Relaxed structures from a DFT study of Pt on B's site in BP (F-43m)

They can include metastable forms and reference structures, such as a clean host or a free molecule. Learned potentials proposed many of the starting structures, and made any amorphous part.

A periodic cell (B63P64Pt, atomic moments summing to 0.6 μB), relaxed in r2SCAN:
128
Lattice="-9.0723 0 9.0723 0 9.0723 9.0723 -9.0723 9.0723 0" pbc="T T T"
B -9.072 6.783 2.286
P -3.402 3.399 3.399
P -5.672 5.67 3.398
P -7.937 7.942 3.404
P -10.203 10.206 3.403
B -4.535 0.004 4.531
B -2.267 2.266 4.535
B -4.538 4.535 4.534
B -11.341 6.806 4.535
B -6.806 6.803 4.535
B -9.073 9.072 4.537
B -4.536 9.07 4.532
B -6.803 11.341 4.538
P -5.672 3.398 5.668
P -7.939 5.669 5.669
P -3.402 5.67 5.668
P -10.206 7.938 5.67
P -5.671 7.939 5.668
P -12.474 10.207 5.668
P -7.938 10.206 5.67
P -10.206 12.475 5.668
B -6.808 4.531 6.804
B -2.267 4.536 6.803
B -9.073 6.802 6.803
B -4.539 6.802 6.802
B -11.341 9.072 6.802
B -6.806 9.071 6.802
B -13.609 11.338 6.804
B -9.073 11.34 6.802
B -4.542 11.341 6.798
P -7.944 3.396 7.94
P -10.206 5.669 7.936
P -5.673 5.668 7.936
P -12.472 7.937 7.936
P -7.939 7.937 7.936
P -3.408 7.942 7.932
P -14.741 10.201 7.937
P -10.206 10.206 7.935
P -5.673 10.206 7.935
P -12.474 12.474 7.936
P -7.938 12.474 7.934
P -10.202 14.742 7.933
Pt -9.062 0.058 9.063
B -9.074 4.533 9.07
B -4.533 4.538 9.068
B -11.34 6.802 9.069
B -6.806 6.802 9.07
B -2.29 6.784 9.066
B -13.606 9.07 9.069
B -9.073 9.072 9.07
B -4.54 9.071 9.068
B -11.34 11.34 9.069
B -6.805 11.341 9.069
B -15.845 11.364 9.074
B -9.072 13.608 9.067
P -10.203 3.397 10.2
P -12.475 5.668 10.202
P -7.94 5.668 10.203
P -14.74 7.938 10.203
P -10.207 7.936 10.203
P -5.673 7.937 10.202
P -12.472 10.205 10.202
P -7.938 10.206 10.203
P -3.407 10.205 10.199
P -14.721 12.493 10.208
P -10.205 12.474 10.201
P -5.671 12.475 10.202
P -12.489 14.731 10.205
P -7.938 14.742 10.197
P -10.328 16.895 10.325
P -16.844 10.346 10.387
B -11.339 4.532 11.334
B -6.804 4.538 11.339
B -13.608 6.803 11.335
B -9.073 6.802 11.336
B -4.538 6.805 11.337
B -11.34 9.071 11.336
B -6.805 9.072 11.336
B -13.602 11.339 11.339
B -9.073 11.34 11.336
B -4.538 11.339 11.335
B -11.339 13.608 11.335
B -6.807 13.609 11.335
B -15.823 9.073 11.39
B -2.297 9.071 11.366
B -18.136 11.377 11.382
P -10.206 5.667 12.47
P -12.475 7.938 12.47
P -7.939 7.937 12.468
P -14.714 10.207 12.5
P -10.206 10.204 12.468
P -5.671 10.206 12.47
P -17.01 12.498 12.497
P -12.473 12.475 12.468
P -7.939 12.474 12.47
P -14.743 14.743 12.469
P -10.209 14.73 12.486
P -12.493 17.011 12.489
B -9.073 4.538 13.608
B -11.34 6.802 13.602
B -6.803 6.803 13.6
B -9.074 9.07 13.601
B -11.343 11.339 13.597
B -6.807 11.338 13.604
B -13.608 13.609 13.604
B -9.072 13.611 13.602
P -10.208 7.937 14.733
P -12.503 10.207 14.71
P -7.941 10.201 14.735
P -14.744 12.475 14.74
P -10.213 12.493 14.717
P -17.01 14.724 14.718
P -12.473 14.742 14.739
P -14.722 17.008 14.717
B -9.067 6.769 15.834
B -11.393 9.072 15.818
B -6.771 9.067 15.838
B -9.078 11.363 15.839
B -15.876 13.606 15.871
B -11.342 13.611 15.873
B -13.604 15.876 15.871
P -10.385 10.34 16.839
P -16.878 16.867 16.867
P -12.499 12.496 17.005
P -14.723 14.724 17.005
B -11.382 11.374 18.132
B -13.611 13.61 18.141
B -15.842 15.844 18.134

A periodic cell (B63P64Pt, charge +2, atomic moments summing to 0.6 μB), relaxed in r2SCAN:
128
Lattice="-9.0723 0 9.0723 0 9.0723 9.0723 -9.0723 9.0723 0" pbc="T T T"
B -2.3 2.298 0.003
B -4.54 4.54 0.009
B -6.782 6.784 0.012
B -2.296 0.01 2.29
B -0.008 2.295 2.291
B -9.058 6.769 2.295
B -4.531 6.799 2.266
B -6.757 9.06 2.307
P -3.4 3.399 3.396
P -5.669 5.668 3.397
P -7.938 7.939 3.411
P -10.199 10.2 3.407
B -4.538 0.015 4.533
B -2.267 2.267 4.53
B -9.059 4.537 4.53
B -4.535 4.534 4.531
B -0.013 4.539 4.533
B -11.338 6.806 4.538
B -6.801 6.801 4.533
B -2.271 6.8 4.527
B -9.07 9.071 4.539
B -4.537 9.06 4.529
B -6.803 11.341 4.537
P -5.67 3.4 5.666
P -7.936 5.672 5.668
P -3.401 5.668 5.665
P -10.204 7.938 5.672
P -5.673 7.936 5.667
P -12.469 10.207 5.668
P -7.936 10.206 5.67
P -10.205 12.47 5.667
B -6.782 0.015 6.779
B -9.062 2.302 6.761
B -4.532 2.269 6.796
B -11.341 4.543 6.799
B -6.802 4.537 6.797
B -2.27 4.531 6.795
B -13.604 6.807 6.803
B -9.07 6.804 6.801
B -4.54 6.801 6.796
B -0.016 6.785 6.78
B -11.338 9.073 6.801
B -6.804 9.071 6.8
B -2.316 9.061 6.751
B -9.071 11.339 6.8
B -4.544 11.341 6.797
B -6.807 13.606 6.802
P -7.939 3.412 7.935
P -10.205 5.673 7.933
P -5.672 5.671 7.933
P -12.467 7.938 7.935
P -7.938 7.939 7.934
P -3.417 7.938 7.933
P -14.726 10.205 7.937
P -10.204 10.206 7.935
P -5.675 10.206 7.933
P -12.471 12.471 7.934
P -7.939 12.47 7.934
P -10.206 14.726 7.935
Pt -9.098 0.046 9.091
B -6.764 2.303 9.055
B -9.071 4.54 9.066
B -4.535 4.536 9.054
B -11.338 6.803 9.068
B -6.805 6.804 9.066
B -2.303 6.767 9.053
B -13.598 9.072 9.068
B -9.071 9.072 9.067
B -4.544 9.07 9.065
B -11.339 11.339 9.067
B -6.805 11.339 9.067
B -9.072 13.601 9.067
P -10.202 3.412 10.197
P -12.47 5.671 10.202
P -7.939 5.674 10.2
P -14.723 7.939 10.202
P -10.205 7.939 10.2
P -5.676 7.938 10.2
P -12.467 10.206 10.201
P -7.939 10.206 10.2
P -3.415 10.201 10.195
P -14.715 12.499 10.212
P -10.205 12.469 10.201
P -5.672 12.47 10.201
P -12.499 14.718 10.211
P -7.94 14.725 10.201
P -10.356 16.84 10.347
P -16.824 10.354 10.363
B -11.341 4.535 11.336
B -6.804 4.542 11.334
B -9.074 6.804 11.333
B -4.543 6.805 11.334
B -11.339 9.071 11.335
B -6.806 9.073 11.333
B -13.601 11.34 11.335
B -9.072 11.339 11.334
B -4.536 11.34 11.336
B -11.339 13.604 11.334
B -6.8 13.604 11.338
P -10.207 5.671 12.466
P -12.471 7.937 12.466
P -7.94 7.938 12.463
P -14.714 10.216 12.497
P -10.206 10.206 12.464
P -5.673 10.207 12.465
P -16.998 12.496 12.492
P -12.474 12.476 12.468
P -7.938 12.471 12.467
P -14.743 14.743 12.471
P -10.217 14.719 12.492
P -12.498 16.997 12.492
B -6.807 6.807 13.6
B -9.073 9.072 13.595
B -11.342 11.341 13.596
B -6.802 11.341 13.601
B -13.608 13.609 13.604
P -10.207 7.94 14.721
P -12.505 10.216 14.707
P -7.943 10.204 14.723
P -14.744 12.477 14.738
P -10.218 12.5 14.71
P -17.001 14.725 14.721
P -12.476 14.744 14.738
P -14.724 16.999 14.72
P -10.374 10.355 16.821
P -16.886 16.885 16.885
P -12.5 12.498 16.993
P -14.725 14.726 16.996

A periodic cell (B26P27Pt, charge +2, net moment 1 μB), relaxed in HSE06:
54
Lattice="-6.8043 0 6.8043 0 6.8043 6.8043 -6.8043 6.8043 0" pbc="T T T"
B -0.028 2.283 2.273
B -2.275 4.531 2.275
B -4.527 6.772 2.272
P -3.411 3.394 3.396
P -5.688 5.669 3.396
P -7.939 7.925 3.396
B -4.528 0.008 4.522
B -6.804 2.283 4.519
B -2.273 2.256 4.526
B -4.549 4.532 4.526
B -0.019 4.506 4.519
B -6.813 6.797 4.532
B -2.294 6.781 4.522
B -4.548 9.063 4.54
P -5.69 3.415 5.657
P -7.944 5.667 5.661
P -3.431 5.672 5.658
P -10.195 7.921 5.658
P -5.683 7.926 5.661
P -7.937 10.178 5.657
B -4.525 2.282 6.754
B -6.815 4.538 6.803
B -2.297 4.507 6.754
B -9.075 6.793 6.803
B -4.552 6.8 6.803
B -6.811 9.055 6.803
B -2.319 9.109 6.815
B -4.503 11.288 6.815
P -7.95 3.412 7.923
P -10.201 5.657 7.922
P -5.684 5.67 7.929
P -7.942 7.923 7.928
P -3.426 7.936 7.923
P -5.677 10.181 7.923
P -10.215 10.199 7.95
P -12.349 8.071 8.062
P -8.082 12.327 8.062
B -4.553 4.535 9.066
B -6.813 6.797 9.073
B -2.296 6.821 9.076
B -9.074 9.058 9.065
B -4.547 9.062 9.079
B -6.795 11.311 9.078
P -7.939 5.667 10.198
P -10.215 7.947 10.2
P -5.687 7.926 10.198
P -12.47 10.197 10.198
P -7.961 10.2 10.197
P -10.216 12.45 10.2
B -9.078 11.334 11.344
P -8.134 8.126 12.351
P -12.297 12.271 12.351
P -10.216 10.198 12.463
Pt -6.813 6.797 13.543

A periodic cell (B26P27Pt, charge +1), relaxed in HSE06 with forces of up to 0.13 eV/Å left:
54
Lattice="-6.8043 0 6.8043 0 6.8043 6.8043 -6.8043 6.8043 0" pbc="T T T"
B -2.348 2.351 0.048
B -4.454 4.455 0.049
B -2.268 0.014 2.26
B -4.549 2.256 2.315
B -6.794 4.536 2.26
B -2.254 4.55 2.315
B -4.535 6.792 2.26
P -3.401 3.403 3.417
P -5.677 5.678 3.394
P -7.93 7.933 3.395
B -6.829 2.316 4.537
B -9.067 4.543 4.543
B -4.544 4.546 4.539
B -11.306 6.789 4.544
B -6.803 6.806 4.539
B -2.302 6.821 4.542
B -9.062 9.064 4.54
B -4.54 9.068 4.543
B -6.778 11.295 4.538
P -5.684 3.426 5.668
P -7.934 5.676 5.669
P -3.422 5.684 5.67
P -10.185 7.926 5.67
P -5.673 7.935 5.669
P -7.922 10.185 5.668
B -4.527 2.28 6.766
B -6.809 4.55 6.821
B -2.276 4.526 6.766
B -9.062 6.799 6.821
B -4.545 6.811 6.821
B -6.798 9.061 6.821
P -7.946 3.427 7.947
P -10.183 5.661 7.947
P -5.676 5.679 7.949
P -7.931 7.931 7.949
P -3.424 7.95 7.947
P -10.206 10.208 7.941
P -5.661 10.183 7.947
P -12.398 8.017 8.004
P -8.012 12.396 8.004
B -6.812 2.27 9.063
B -4.536 4.536 9.073
B -6.804 6.805 9.103
B -9.071 9.075 9.072
P -7.918 5.683 10.247
P -10.218 7.948 10.193
P -5.688 7.926 10.247
P -12.467 10.187 10.188
P -7.945 10.228 10.187
P -10.194 12.466 10.194
P -8.188 8.205 12.402
P -12.228 12.214 12.41
P -10.206 10.207 12.467
Pt -6.808 6.809 13.361

A periodic cell (B26P27Pt, net moment 1 μB), relaxed in HSE06 with forces of up to 0.27 eV/Å left:
54
Lattice="-6.8043 0 6.8043 0 6.8043 6.8043 -6.8043 6.8043 0" pbc="T T T"
B -2.321 2.336 0.024
B -4.476 4.482 0.024
B -4.539 2.265 2.296
B -6.794 4.542 2.282
B -2.257 4.552 2.296
B -9.063 6.817 2.279
B -4.536 6.804 2.28
B -6.807 9.081 2.282
P -3.399 3.409 3.415
P -5.669 5.679 3.411
P -7.931 7.943 3.411
B -6.822 2.321 4.519
B -9.067 4.544 4.547
B -11.298 6.792 4.522
B -4.533 9.078 4.548
B -4.533 4.546 4.556
B -6.8 6.811 4.552
B -9.067 9.076 4.555
P -5.68 3.416 5.672
P -7.935 5.678 5.676
P -3.401 5.691 5.674
P -10.199 7.931 5.674
P -5.665 7.944 5.675
P -7.92 10.206 5.672
B -4.544 2.266 6.792
B -6.804 4.548 6.822
B -2.252 4.551 6.792
B -9.067 6.806 6.822
B -4.534 6.815 6.822
B -6.795 9.074 6.822
P -7.94 3.416 7.944
P -10.2 5.67 7.943
P -5.668 5.681 7.947
P -7.932 7.941 7.946
P -3.4 7.952 7.943
P -10.202 10.212 7.941
P -5.659 10.206 7.944
P -12.431 7.996 8.037
P -7.973 12.432 8.034
B -6.8 6.811 9.095
B -9.067 9.079 9.079
B -11.336 11.347 9.079
P -7.925 5.684 10.232
P -10.217 7.944 10.194
P -5.675 7.938 10.232
P -12.472 10.195 10.191
P -7.932 10.231 10.192
P -10.187 12.483 10.194
B -9.107 6.83 11.326
B -13.583 11.3 11.323
P -8.156 8.183 12.361
P -12.249 12.244 12.361
P -10.202 10.214 12.485
Pt -6.801 6.808 13.394

A periodic cell (B26P27Pt, charge +3), relaxed in HSE06 with forces of up to 0.19 eV/Å left:
54
Lattice="-6.8043 0 6.8043 0 6.8043 6.8043 -6.8043 6.8043 0" pbc="T T T"
Pt -6.812 6.797 0.081
B -2.311 0.034 2.287
B -0.037 2.294 2.288
B -2.282 4.522 2.255
B -4.512 6.756 2.287
P -3.411 3.395 3.385
P -5.688 5.666 3.405
P -7.938 7.926 3.405
B -4.54 0.039 4.514
B -6.778 2.265 4.516
B -2.278 2.263 4.52
B -4.545 4.526 4.52
B -0.045 4.524 4.516
B -6.813 6.797 4.534
B -2.283 6.751 4.515
B -4.547 9.066 4.543
P -5.687 3.418 5.655
P -7.943 5.666 5.659
P -3.438 5.667 5.656
P -10.189 7.925 5.656
P -5.683 7.927 5.659
P -7.94 10.176 5.655
B -4.516 2.289 6.743
B -2.306 4.5 6.744
B -6.814 4.536 6.796
B -9.074 6.795 6.796
B -4.552 6.798 6.796
B -6.813 9.057 6.796
B -2.294 9.083 6.799
B -4.528 11.315 6.799
P -7.946 3.409 7.913
P -10.199 5.66 7.911
P -5.685 5.669 7.919
P -7.942 7.925 7.919
P -3.428 7.934 7.911
P -5.68 10.184 7.912
P -10.216 10.198 7.966
P -12.293 8.122 8.107
P -8.139 12.275 8.108
B -4.559 4.541 9.066
B -6.814 6.796 9.056
B -9.068 9.051 9.066
B -4.54 9.072 9.06
B -6.785 11.298 9.092
P -7.945 5.662 10.167
P -5.682 7.931 10.166
P -10.206 7.953 10.209
P -12.465 10.211 10.21
P -7.967 10.186 10.21
P -10.225 12.443 10.208
B -9.08 11.332 11.347
P -8.085 8.064 12.319
P -12.346 12.334 12.318
P -10.216 10.199 12.462

A periodic cell (B26P27Pt, charge -3), relaxed in HSE06 with forces of up to 0.23 eV/Å left:
54
Lattice="-6.8043 0 6.8043 0 6.8043 6.8043 -6.8043 6.8043 0" pbc="T T T"
B -4.54 2.263 2.281
B -9.059 6.788 2.28
B -4.509 6.818 2.337
B -6.796 9.108 2.332
P -3.396 3.41 3.408
P -5.675 5.672 3.398
P -7.935 7.939 3.399
B -9.073 4.539 4.542
B -6.782 11.294 4.526
B -4.538 4.547 4.56
B -6.805 6.806 4.554
B -9.067 9.067 4.559
B -4.534 9.077 4.559
P -5.665 3.387 5.668
P -7.943 5.671 5.675
P -3.385 5.683 5.673
P -10.239 7.945 5.667
P -5.665 7.944 5.681
P -7.93 10.212 5.67
Pt -6.638 0.132 6.716
B -6.801 4.529 6.816
B -9.091 6.81 6.815
B -4.535 6.802 6.821
B -11.3 9.124 6.835
B -6.809 9.069 6.822
B -4.521 11.307 6.796
B -9.041 11.364 6.838
P -7.934 3.38 7.939
P -10.243 5.677 7.939
P -5.67 5.669 7.949
P -7.946 7.936 7.947
P -3.386 7.936 7.94
P -10.169 10.245 7.918
P -5.674 10.218 7.941
P -7.932 12.465 7.998
P -12.303 8.128 8.171
B -9.061 4.554 9.071
B -6.802 6.808 9.096
B -9.076 9.076 9.089
B -11.335 11.342 9.091
B -6.822 11.343 9.087
P -7.937 5.672 10.23
P -10.203 7.923 10.225
P -5.665 7.946 10.229
P -12.487 10.211 10.22
P -7.927 10.207 10.198
P -10.202 12.494 10.196
B -9.099 6.843 11.335
B -6.84 9.099 11.329
B -11.328 13.571 11.326
P -12.331 12.288 12.336
P -8.085 8.09 12.357
P -10.2 10.21 12.491
B -9.095 9.093 13.599

A periodic cell (B26P27Pt, charge -2, net moment 1 μB), relaxed in HSE06 with forces of up to 0.25 eV/Å left:
54
Lattice="-6.8043 0 6.8043 0 6.8043 6.8043 -6.8043 6.8043 0" pbc="T T T"
B -4.533 2.268 2.278
B -6.806 4.535 2.305
B -9.067 6.8 2.304
B -4.523 6.826 2.308
B -6.787 9.093 2.309
P -3.395 3.41 3.412
P -5.666 5.682 3.411
P -7.926 7.944 3.411
B -6.823 2.317 4.518
B -11.298 6.782 4.516
B -9.066 4.544 4.552
B -4.529 4.548 4.563
B -6.796 6.813 4.562
B -9.064 9.077 4.563
P -5.668 3.401 5.678
P -7.934 5.676 5.682
P -3.378 5.686 5.679
P -10.215 7.94 5.679
P -5.658 7.949 5.682
P -7.924 10.223 5.678
B -9.092 2.309 6.802
B -11.305 4.512 6.802
B -6.796 4.543 6.824
B -9.071 6.812 6.823
B -4.524 6.812 6.824
B -11.332 9.087 6.841
B -6.797 9.081 6.825
B -9.061 11.346 6.84
P -7.929 3.396 7.942
P -10.219 5.68 7.942
P -3.375 7.945 7.941
P -10.197 10.217 7.933
P -5.663 10.229 7.942
P -5.662 5.679 7.952
P -7.932 7.945 7.951
P -12.409 8.019 8.078
P -7.981 12.418 8.068
B -9.06 4.552 9.082
B -6.796 6.813 9.097
B -9.066 9.082 9.09
B -11.33 11.348 9.091
P -7.931 5.678 10.229
P -10.206 7.934 10.207
P -5.662 7.947 10.23
P -12.478 10.208 10.208
P -7.919 10.222 10.206
P -10.19 12.496 10.206
B -9.101 6.843 11.32
B -13.575 11.306 11.321
B -11.331 9.082 11.357
P -8.112 8.14 12.325
P -12.287 12.285 12.324
P -10.198 10.215 12.493
Pt -6.789 6.819 13.466

A periodic cell (B26P27Pt, charge -1, net moment 2 μB), relaxed in HSE06 with forces of up to 0.19 eV/Å left:
54
Lattice="-6.8043 0 6.8043 0 6.8043 6.8043 -6.8043 6.8043 0" pbc="T T T"
B -2.311 2.331 0.024
B -4.477 4.49 0.024
B -4.538 2.265 2.299
B -6.806 4.539 2.284
B -9.066 6.803 2.284
P -3.394 3.411 3.416
P -5.668 5.684 3.396
P -7.925 7.942 3.396
B -6.827 2.32 4.537
B -11.294 6.783 4.536
B -6.796 6.813 4.55
B -9.064 4.546 4.553
B -4.535 4.553 4.553
B -9.057 9.073 4.553
B -4.529 9.08 4.553
P -5.669 3.415 5.678
P -7.93 5.68 5.679
P -3.395 5.686 5.679
P -10.198 7.94 5.678
P -5.662 7.945 5.679
P -7.923 10.211 5.678
B -6.798 4.549 6.826
B -9.062 6.811 6.826
B -4.53 6.815 6.826
B -11.316 9.1 6.818
B -6.794 9.077 6.826
B -9.08 11.329 6.818
P -7.933 3.412 7.949
P -10.2 5.676 7.949
P -3.392 7.95 7.949
P -10.198 10.215 7.935
P -5.659 10.214 7.949
P -5.664 5.682 7.955
P -7.928 7.944 7.955
P -12.396 8.026 8.021
P -8 12.404 8.021
B -9.054 4.557 9.103
B -11.33 6.822 9.088
B -6.796 6.813 9.106
B -13.591 9.086 9.089
B -9.065 9.083 9.089
B -11.331 11.347 9.089
P -7.921 5.686 10.248
P -10.212 7.938 10.203
P -5.671 7.939 10.248
P -12.475 10.2 10.202
P -7.921 10.23 10.202
P -10.185 12.492 10.203
B -9.103 6.843 11.341
B -13.57 11.306 11.342
P -8.136 8.164 12.376
P -12.26 12.266 12.376
P -10.198 10.215 12.492
Pt -6.796 6.813 13.42

A periodic cell (B26P27Pt, charge -1), relaxed in HSE06 with forces of up to 0.18 eV/Å left:
54
Lattice="-6.8043 0 6.8043 0 6.8043 6.8043 -6.8043 6.8043 0" pbc="T T T"
B -4.529 2.271 2.28
B -6.793 4.541 2.314
B -9.058 6.811 2.309
B -4.534 6.815 2.309
B -6.799 9.085 2.314
P -3.394 3.411 3.417
P -5.66 5.677 3.433
P -7.932 7.949 3.433
B -6.815 2.321 4.502
B -11.294 6.792 4.504
B -9.066 4.544 4.556
B -4.522 4.542 4.574
B -6.796 6.813 4.571
B -9.07 9.084 4.574
B -4.527 9.082 4.556
P -5.677 3.402 5.678
P -7.935 5.677 5.687
P -3.38 5.694 5.68
P -10.213 7.932 5.68
P -5.658 7.949 5.687
P -7.916 10.224 5.678
B -9.091 2.311 6.804
B -11.305 4.511 6.804
B -6.799 4.541 6.827
B -9.072 6.81 6.827
B -4.52 6.816 6.827
B -11.361 9.058 6.818
B -6.793 9.084 6.827
B -9.036 11.372 6.818
P -7.933 3.399 7.945
P -10.219 5.677 7.943
P -5.66 5.679 7.948
P -7.932 7.946 7.948
P -3.373 7.949 7.943
P -10.198 10.215 7.948
P -5.659 10.227 7.945
P -12.448 7.984 8.088
P -7.948 12.446 8.088
B -9.064 4.551 9.084
B -6.796 6.813 9.09
B -9.064 9.081 9.088
B -11.333 11.349 9.088
P -7.93 5.679 10.219
P -10.21 7.941 10.203
P -5.662 7.947 10.219
P -12.473 10.203 10.203
P -7.924 10.227 10.203
P -10.186 12.489 10.203
B -9.103 6.834 11.309
B -13.582 11.305 11.306
P -8.118 8.153 12.314
P -12.279 12.277 12.314
P -10.198 10.215 12.499
Pt -6.796 6.813 13.44

A periodic cell (B26P27Pt, charge +2, net moment 1 μB), relaxed in DD-RSH-CAM:
54
Lattice="-6.8043 0 6.8043 0 6.8043 6.8043 -6.8043 6.8043 0" pbc="T T T"
B -0.028 2.283 2.273
B -2.275 4.531 2.275
B -4.527 6.772 2.272
P -3.411 3.394 3.396
P -5.688 5.669 3.396
P -7.939 7.925 3.396
B -4.528 0.008 4.522
B -6.804 2.283 4.519
B -2.273 2.256 4.526
B -4.549 4.532 4.526
B -0.019 4.506 4.519
B -6.813 6.797 4.532
B -2.294 6.781 4.522
B -4.548 9.063 4.54
P -5.69 3.415 5.657
P -7.944 5.667 5.661
P -3.431 5.672 5.658
P -10.195 7.921 5.658
P -5.683 7.926 5.661
P -7.937 10.178 5.657
B -4.525 2.282 6.754
B -6.815 4.538 6.803
B -2.297 4.507 6.754
B -9.075 6.793 6.803
B -4.552 6.8 6.803
B -6.811 9.055 6.803
B -2.319 9.109 6.815
B -4.503 11.288 6.815
P -7.95 3.412 7.923
P -10.201 5.657 7.922
P -5.684 5.67 7.929
P -7.942 7.923 7.928
P -3.426 7.936 7.923
P -5.677 10.181 7.923
P -10.215 10.199 7.95
P -12.349 8.071 8.062
P -8.082 12.327 8.062
B -4.553 4.535 9.066
B -6.813 6.797 9.073
B -2.296 6.821 9.076
B -9.074 9.058 9.065
B -4.547 9.062 9.079
B -6.795 11.311 9.078
P -7.939 5.667 10.198
P -10.215 7.947 10.2
P -5.687 7.926 10.198
P -12.47 10.197 10.198
P -7.961 10.2 10.197
P -10.216 12.45 10.2
B -9.078 11.334 11.344
P -8.134 8.126 12.351
P -12.297 12.271 12.351
P -10.216 10.198 12.463
Pt -6.813 6.797 13.543

A periodic cell (B26P27Pt, charge +1), relaxed in DD-RSH-CAM with forces of up to 0.11 eV/Å left:
54
Lattice="-6.8043 0 6.8043 0 6.8043 6.8043 -6.8043 6.8043 0" pbc="T T T"
B -2.348 2.351 0.048
B -4.454 4.455 0.049
B -2.268 0.014 2.26
B -4.549 2.256 2.315
B -6.794 4.536 2.26
B -2.254 4.55 2.315
B -4.535 6.792 2.26
P -3.401 3.403 3.417
P -5.677 5.678 3.394
P -7.93 7.933 3.395
B -6.829 2.316 4.537
B -9.067 4.543 4.543
B -4.544 4.546 4.539
B -11.306 6.789 4.544
B -6.803 6.806 4.539
B -2.302 6.821 4.542
B -9.062 9.064 4.54
B -4.54 9.068 4.543
B -6.778 11.295 4.538
P -5.684 3.426 5.668
P -7.934 5.676 5.669
P -3.422 5.684 5.67
P -10.185 7.926 5.67
P -5.673 7.935 5.669
P -7.922 10.185 5.668
B -4.527 2.28 6.766
B -6.809 4.55 6.821
B -2.276 4.526 6.766
B -9.062 6.799 6.821
B -4.545 6.811 6.821
B -6.798 9.061 6.821
P -7.946 3.427 7.947
P -10.183 5.661 7.947
P -5.676 5.679 7.949
P -7.931 7.931 7.949
P -3.424 7.95 7.947
P -10.206 10.208 7.941
P -5.661 10.183 7.947
P -12.398 8.017 8.004
P -8.012 12.396 8.004
B -6.812 2.27 9.063
B -4.536 4.536 9.073
B -6.804 6.805 9.103
B -9.071 9.075 9.072
P -7.918 5.683 10.247
P -10.218 7.948 10.193
P -5.688 7.926 10.247
P -12.467 10.187 10.188
P -7.945 10.228 10.187
P -10.194 12.466 10.194
P -8.188 8.205 12.402
P -12.228 12.214 12.41
P -10.206 10.207 12.467
Pt -6.808 6.809 13.361

A periodic cell (B26P27Pt, net moment 1 μB), relaxed in DD-RSH-CAM with forces of up to 0.25 eV/Å left:
54
Lattice="-6.8043 0 6.8043 0 6.8043 6.8043 -6.8043 6.8043 0" pbc="T T T"
B -2.32 2.335 0.025
B -4.476 4.483 0.025
B -4.539 2.265 2.296
B -6.794 4.543 2.281
B -2.257 4.552 2.296
B -9.062 6.817 2.279
B -4.537 6.804 2.279
B -6.807 9.08 2.281
P -3.399 3.409 3.414
P -5.669 5.679 3.411
P -7.931 7.943 3.411
B -6.821 2.32 4.52
B -9.067 4.544 4.548
B -11.298 6.792 4.522
B -4.533 9.078 4.549
B -4.533 4.545 4.555
B -6.8 6.811 4.553
B -9.067 9.076 4.554
P -5.681 3.416 5.672
P -7.935 5.678 5.676
P -3.402 5.691 5.673
P -10.198 7.931 5.673
P -5.665 7.944 5.675
P -7.92 10.205 5.671
B -4.544 2.267 6.791
B -6.804 4.548 6.822
B -2.252 4.55 6.791
B -9.067 6.806 6.823
B -4.534 6.815 6.823
B -6.795 9.074 6.822
P -7.94 3.416 7.943
P -10.2 5.669 7.943
P -5.669 5.681 7.947
P -7.932 7.941 7.947
P -3.4 7.952 7.943
P -10.202 10.212 7.942
P -5.659 10.206 7.944
P -12.429 7.997 8.036
P -7.974 12.43 8.034
B -6.8 6.811 9.096
B -9.066 9.079 9.081
B -11.337 11.347 9.08
P -7.925 5.684 10.232
P -10.217 7.944 10.195
P -5.675 7.938 10.232
P -12.473 10.195 10.192
P -7.931 10.231 10.193
P -10.188 12.483 10.195
B -9.106 6.829 11.327
B -13.583 11.301 11.324
P -8.159 8.186 12.358
P -12.246 12.24 12.358
P -10.202 10.214 12.485
Pt -6.801 6.808 13.395

A periodic cell (B26P27Pt, charge +3), relaxed in DD-RSH-CAM with forces of up to 0.20 eV/Å left:
54
Lattice="-6.8043 0 6.8043 0 6.8043 6.8043 -6.8043 6.8043 0" pbc="T T T"
Pt -6.812 6.797 0.079
B -2.31 0.034 2.287
B -0.038 2.295 2.288
B -2.282 4.522 2.255
B -4.513 6.756 2.287
P -3.411 3.395 3.385
P -5.689 5.667 3.405
P -7.938 7.926 3.405
B -4.541 0.039 4.515
B -6.776 2.264 4.517
B -2.278 2.262 4.52
B -4.545 4.526 4.52
B -0.046 4.525 4.517
B -6.813 6.797 4.534
B -2.281 6.75 4.516
B -4.547 9.066 4.544
P -5.687 3.418 5.655
P -7.943 5.666 5.659
P -3.438 5.668 5.656
P -10.189 7.925 5.655
P -5.683 7.927 5.659
P -7.94 10.175 5.655
B -4.516 2.289 6.742
B -2.306 4.5 6.743
B -6.814 4.536 6.796
B -9.075 6.794 6.796
B -4.552 6.799 6.796
B -6.813 9.057 6.796
B -2.293 9.083 6.799
B -4.529 11.315 6.799
P -7.946 3.409 7.912
P -10.2 5.66 7.91
P -5.685 5.669 7.918
P -7.942 7.924 7.918
P -3.428 7.934 7.91
P -5.68 10.184 7.912
P -10.216 10.198 7.967
P -12.293 8.122 8.107
P -8.139 12.274 8.109
B -4.56 4.542 9.066
B -6.814 6.796 9.056
B -9.067 9.051 9.066
B -4.54 9.072 9.06
B -6.784 11.298 9.092
P -7.945 5.662 10.166
P -5.682 7.931 10.165
P -10.206 7.954 10.209
P -12.464 10.212 10.21
P -7.967 10.186 10.21
P -10.225 12.442 10.208
B -9.08 11.332 11.348
P -8.085 8.065 12.319
P -12.346 12.333 12.318
P -10.216 10.199 12.463
